monoclinic In3Sc2YSe6 (C2/m), missing scandium atom (v_Sc)
functional: r2SCAN+rVV10 with HSE06 band edges
trap level E_t − E_v (0/-): 0.00 eV
trap depth E_c − E_t (0/-): 0.73 eV
trap level E_t − E_v (-/2-): 0.01 eV
trap depth E_c − E_t (-/2-): 0.72 eV
trap level E_t − E_v (2-/3-): 0.02 eV
trap depth E_c − E_t (2-/3-): 0.71 eV

tetragonal AlSr3HO4(100) slab (I4/mcm), outermost layer Sr, subsurface 2 O, from the bulk band edges
functional: r2SCAN
remark: The ionisation energy lies outside the usual range, so it may be wrong; The electron affinity lies outside the usual range, so it may be wrong
ionization potential: 1.5 eV

Sr3In4Pb (Cmcm), (001) surface, ending in half a plane of SrPb over Sr
functional: r2SCAN
outward displacement of the outermost Sr atoms relative to the slab centre: -0.05 Å
outward displacement of the outermost Pb atoms relative to the slab centre: -0.11 Å

orthorhombic WHoB4 (Pbam), neutral missing boron atom (v_B), 4h site at (0.11, 0.55, 0.5), B-rich conditions
functional: r2SCAN
formation energy: 2.8 eV

orthorhombic GaCuO2 (Pna21)
functional: r2SCAN
mean atomic volume: 12 Å³/atom
measured: volume 11.90 Å³/atom (293 K, diffraction)

rhombohedral LaAsO3 (R-3m)
functional: HSE06
calculated monolayer band gap: 5.48 eV

beta-Ga2O3 (C2/m), Li on Ga's site next to N on O's site
functional: r2SCAN
metastable trap level E_t − E_v (4+/3+): -0.40 eV
metastable trap level E_t − E_v (0/-): 1.74 eV
metastable trap level E_t − E_v (-/2-): 1.46 eV

bixbyite In2O3, pair made of magnesium replacing indium and nitrogen replacing oxygen (Mg_In–N_O)
functional: PBE0
trap level E_t − E_v (2+/+): 2.33 eV
trap level E_t − E_v (+/-): 2.73 eV

BaAs2 (Pc), Te on As's site, site 2a at 0.9 0.35 0.71, in the growth that favours it most
functional: r2SCAN+rVV10 with HSE06 band edges
formation energy with the Fermi level at midgap: 1.71 eV

tetragonal Cu2CaO4 (I41/a), copper interstitial (Cu_i)
functional: r2SCAN with HSE06 band edges
number of unpaired electrons in the +3 charge state: 0.00
number of unpaired electrons in the +2 charge state: 1
number of unpaired electrons in the +1 charge state: 0.00
number of unpaired electrons in the 0 charge state: 1

Mg3In2Se6 (R3), (10-11) surface, ending in half a plane of Se over Mg and Se and, on the other side, ending in half a plane of Se over Se and Mg
functional: r2SCAN+rVV10
mean specific surface energy: 0.72 J m⁻²
average of the principal surface stresses (mean of both faces, tension positive): 0.3 N/m

monoclinic CdMgO2 (Cm), chlorine replacing oxygen (Cl_O), Wyckoff position 2a (0.31, 0, 0.46)
functional: r2SCAN with HSE06 band edges
trap level E_t − E_v (+/0): 2.36 eV
trap depth E_c − E_t (+/0): 0.06 eV

monoclinic YSbS3 (P21/m), missing sulfur atom (v_S), site multiplicity 2, Wyckoff letter e, coordinates 0.46 0.25 0.33
functional: r2SCAN+rVV10 with HSE06 band edges
remark: further charges may be stable
trap level E_t − E_v (2+/0): 0.74 eV
trap depth E_c − E_t (2+/0): 0.64 eV
trap level E_t − E_v (0/2-): 1.19 eV
trap depth E_c − E_t (0/2-): 0.20 eV

triclinic TiHf3O8 (P-1), oxygen vacancy migration, ion charge: -2, path: the easiest
functional: HSE06 on a learned potential's paths
barrier height for migration: 0.88 eV

LaCo4B (P6/mmm), (0001) surface, ending in 3 Co over LaB2 and, on the other side, ending in LaCo2 over 3 Co
functional: r2SCAN
mean specific surface energy: 1.80 J m⁻²
average of the principal surface stresses (mean of both faces, tension positive): 0.4 N/m

fct PtCo, isolated In impurity
functional: r2SCAN
remark: it replaces Co
solution energy E_sol at solute saturation: 0.68 eV
volume change: 9.4 Å³ per solute atom